With GGA-PBE, we obtain for rhombohedral ruthenium cobalt platinum silicide (RuCo$_{2}$PtSi$_{8}$) (R3m, No. 160) (biaxially strained by -3% in the (0001) plane) an electronic density of states near the Fermi level (within about 0.4 eV) of 0.314 states/eV per atom, an E(ε) − E(0) of 13.02 meV atom⁻¹ and a mean in-plane stress (negative in compression) of -4.745 GPa. With r²SCAN, we obtain for trigonal ordered HfW$_{0.5}$Mo$_{1.5}$N$_{3}$ (P3m1, No. 156) (biaxially strained by -2.25% in the (0001) plane) an electronic density of states near the Fermi level (within about 0.4 eV) of 0.321 states/eV per atom, an E(ε) − E(0) of 21.34 meV atom⁻¹ and a mean in-plane stress (negative in compression) of -15.01 GPa. With GGA-PBEsol, we obtain for trigonal Ag-Cu-Sn compound AgCu$_{2}$Sn (P3m1, No. 156) an electronic density of states near the Fermi level (within about 0.4 eV) of 0.259 states/eV per atom. Calculations on hexagonal Mg-Mn-Sn compound MgMn$_{6}$Sn$_{6}$ (P6/mmm, No. 191) (ferromagnetic (0001) planes stacked antiferromagnetically) with GGA-PBE yield an electronic density of states near the Fermi level (within about 0.4 eV) of 0.736 states/eV per atom, a maximum atom-resolved spin moment of 2.512 μB and an energy referenced to the solution from a ferromagnetic initial guess of 28.87 meV per Mn atom. When MgMn6Sn6 (P6/mmm) is measured, the ordered moment is 2.29 μB (single crystal, for Mn, 5 K, single-crystal neutron diffraction). With revPBE, we obtain for orthorhombic calcium zinc arsenide (Ca$_{3}$Zn$_{4}$As$_{4}$) (Immm, No. 71) an electronic density of states near the Fermi level (within about 0.4 eV) of 0.169 states/eV per atom. With GGA-PBEsol, we obtain for monoclinic ordered Hf$_{0.25}$Zr$_{0.75}$Se$_{2}$ (C2/m, No. 12) an electronic density of states near the Fermi level (within about 0.4 eV) of 0.341 states/eV per atom. With LAK, we obtain for monoclinic Hf$_{8}$C$_{3}$N$_{3}$ (C2/m, No. 12) (biaxially strained by +2% in the (001) plane) an electronic density of states near the Fermi level (within about 0.4 eV) of 0.399 states/eV per atom. With PW91, we obtain for AuIn (P3m1) (-2% biaxial strain in the (0001) plane) an electronic density of states near the Fermi level (within about 0.4 eV) of 0.337 states/eV per atom. Calculations on tetragonal Zr-Fe-Al compound ZrFe$_{4}$Al$_{8}$ (I4/mmm, No. 139) (non-spin-polarized) with DFT-LDA (remark: doubtful: the average over energy may be far from the value at the Fermi level itself, and can even change the other way) yield an electronic density of states near the Fermi level (within about 0.4 eV) of 0.958 states/eV per atom. With GGA-PBE, we obtain for hexagonal Ca-Mg-Nb compound CaMg$_{14}$Nb (P$\bar{6}$m2, No. 187) (biaxially strained by +0.8% in the (0001) plane) an electronic density of states near the Fermi level (within about 0.4 eV) of 0.614 states/eV per atom. Calculations on rhombohedral Co-Al compound CoAl (R$\bar{3}$m, No. 166) (ferromagnetic configuration) with rSCAN yield an electronic density of states near the Fermi level (within about 0.4 eV) of 0.689 states/eV per atom, a spin polarization P close to the Fermi level of -54.28 % and a maximum atom-resolved spin moment of 1.079 μB. Calculations on monoclinic ordered Hf$_{0.5}$Zr$_{0.5}$WS$_{4}$ (C2/m, No. 12) with GGA-PBE yield an electronic density of states near the Fermi level (within about 0.4 eV) of 0.479 states/eV per atom. Calculations on tetragonal lead tin ruthenium oxide (Pb$_{3}$SnRu$_{2}$O$_{9}$) (P4/mmm, No. 123) (biaxially strained by +0.5% in the (110) plane) with GGA-PBE (remark: doubtful: the average over energy may be far from the value at the Fermi level itself, and can even change the other way) yield an electronic density of states near the Fermi level (within about 0.4 eV) of 0.354 states/eV per atom and a spin polarization P close to the Fermi level of -19.27 %. With r²SCAN, we obtain for HfTa5Ti4Si6 (Amm2) an electronic density of states near the Fermi level (within about 0.4 eV) of 0.612 states/eV per atom. Calculations on monoclinic titanium vanadium oxide (TiV$_{3}$O$_{8}$) (P2/m, No. 10) with rVV10 yield an electronic density of states near the Fermi level (within about 0.4 eV) of 0.483 states/eV per atom, a spin polarization P close to the Fermi level of 88.81 % and a maximum atom-resolved spin moment of 0.928 μB. With optB88-vdW, we obtain for orthorhombic niobium tungsten molybdenum sulfide (NbWMo$_{2}$S$_{8}$) (Pmm2, No. 25) (-3% biaxial strain in (010), no Poisson relaxation) an electronic density of states near the Fermi level (within about 0.4 eV) of 0.239 states/eV per atom.